| Formula | Space group | Case | observed | Method | Remark | Result |
|---|---|---|---|---|---|---|
| hafnium tin oxide (HfSnO4) | No. 115 | at p = 9 GPa | - | DFT (r2SCAN) | - | mean atomic volume 11 A^3/atom |
| C12H12O4 | No. 12 | at p = 3 GPa | C12H12O4 (C2/m) at ambient pressure: volume = 9.20 Å³/atom (293 K, diffraction) | rVV10 | - | mean atomic volume 8 A^3/atom |
| Al2CSi | No. 166 | - | - | DFT (r2SCAN) | - | DOS within ~0.2 eV of EF 0.168 states/eV per atom; Fermi velocity averaged over the Fermi surface 11.39 10⁵ m/s |
| V-Al compound V2Al | No. 69 | - | - | DFT-LDA | doubtful: it includes the strain energy of another functional's geometry | energy per atom referenced to the I4/mmm structure 47.11 meV atom⁻¹ |
| BaPtS6Te | No. 163 | - | - | hybrid DFT (HSE06) | - | theoretical VBM–CBM gap 1.6 eV |
| AlHgNO | No. 51 | - | - | DFT (PBEsol) | - | mean atomic volume 16 A^3/atom |
| Ca3Ag2Ga | P4/mmm | - | - | WC | - | DOS within ~0.2 eV of EF 0.617 states/eV per atom |
| Mo4S5Se2Te | P3m1 | - | - | r2SCAN+D3(BJ) | - | unit cell dimension a 3.245 Å; unit cell dimension c 25.44 Å; ρ 5.938 g cm⁻³; average distance from each atom to its closest neighbor 2.462 Å |